Computed values

| compound | space group | case | theory | remark | ionization energy [eV] | experiment |
|---|---|---|---|---|---|---|
| half-Heusler TiPtGe | F-43m | (110) facet, 4.2 Å thick | r²SCAN | - | 4.32 | - |
| Cd3ZnCl8 | C2/m | 2D sheet, 1-layer slab | PBE+D3(BJ) | - | 7.90 | - |
| InAl2PAs2 | I-4m2 | (100) facet, 10.1 Å thick | PBEsol | - | 5.15 | - |
| δ-GaSe | - | 2D sheet, 3-layer slab | LDA | - | 5.54 | GaSe (P-6m2): ionisation energy 5.4 eV (ultraviolet photoemission in ultrahigh vacuum) |
| GaAl2P3 | I-4m2 | (100) facet, 7.8 Å thick | PBE | - | 5.64 | - |
| GaAl2As3 | - | film, in (010) orientation,, approximately 12 Å thick, {110} in cubic notation, with antimony replacing the outermost arsenic | MS2 | - | 4.83 | - |
| Li2HfF6 | P-31m | (10-10) facet, 8.6 Å thick | r²SCAN | - | 9.28 | - |
| Bi2BrCl5 | - | sheet | PBEsol | doubtful | 7.52 | - |